First-principles data

Task: estimate the r2SCAN result for a (131)-oriented Mn2Pd3 surface (space group Cmcm, #63).
Answer: work function Φ 4.36 eV

Task: estimate the HSE06 result for NaBO2 (space group R-3c).
Answer: calculated min. direct gap 6.04 eV

Q: What does r²SCAN+U give for BaV4O9 (space group P2/c, #13)?
A: The calculated min. direct gap is 1.14 eV.

Task: estimate the HSE06 result for scandium dioxide (space group C2/m, #12).
Answer: calculated electronic band gap 5.35 eV

Task: estimate the r2SCAN result for the (101) surface of CsHg8 (space group I4/mmm) (remark: perhaps lowered by a distortion).
Answer: surface energy per unit area 0.14 J/m2

Task: estimate the r2SCAN result for the (001) surface of Ti6In2O (space group C2/m).
Answer: surface energy per unit area 1.57 J/m2

Q: What does r2SCAN give for Ca2BeN2 (space group C2/m)?
A: The magnetization M is 0.00 Bohr magnetons per atom.

Q: What does r2SCAN give for a (001)-oriented diniobium carbide surface (space group Pnma, #62)?
A: The work function Φ is 3.68 eV.

Task: estimate the r²SCAN+DMFT at 600 K with a fixed double counting, paramagnetic result for Sr2Fe2Si2C (space group C2/m).
Answer: DMFT bandgap E_g in the PM phase 0.0 eV, correlation-induced mass enhancement calculated with DMFT 1.20, electronic specific heat coefficient γ per formula unit from dynamical mean-field theory 7.6 mJ/(mol K²), largest instantaneous local magnetic moment along one axis from DMFT 1.67 Bohr magnetons and largest persistent on-site moment along one axis in the paramagnetic DMFT solution 0.15 Bohr magnetons

Task: estimate the r2SCAN result for MnRhSi (space group Pnma, #62).
Answer: maximum local magnetic moment 3.76 Bohr magnetons, J_s 1.07 T, absolute DOS spin polarization at E_F 7 % and lowest energy among non-FM spin configurations, referenced to FM 4 meV per magnetic atom

Q: What does derived from the RPA on the volume (on r²SCAN's orbitals) give for Al4SiO8 (space group C2/m, #12)?
A: The density (RPA) is 3.505 g/cm3.
In experiments on Al4SiO8 (2:1 mullite, Pbam), the density is 3.125 g/cm³ (298 K, X-ray diffraction).

Q: What does r2SCAN give for NaNi3O5 (space group Pnma, #62)?
A: The maximum local magnetic moment is 1.46 Bohr magnetons, the J_s is 0.00 T and the lowest energy among non-FM spin configurations, referenced to FM is -31 meV per magnetic atom.

Task: estimate the the RPA on formation and cohesion (on r²SCAN's orbitals) result for ZrTi2N (space group C2/m, #12).
Answer: RPA cohesive energy 5.91 eV per atom

Task: estimate the HSE06 result for Ca2Si2AsP3 (space group Cmm2).
Answer: calculated min. direct gap 0.77 eV

Q: What does AFQMC on the volume (with the RPA's size correction and r²SCAN's curve) give for Ca3SbN (space group Pm-3m, #221)?
A: The bulk modulus from auxiliary-field quantum Monte Carlo is 60.6 GPa and the V_0 (AFQMC) is 22.81 Å3/atom.
Experimentally, it has a volume of 22.87 Å³/atom (diffraction).

Q: What does r2SCAN give for Sc2InAl (space group P4/mmm, #123)?
A: The ΔH_f is -0.51 eV per atom.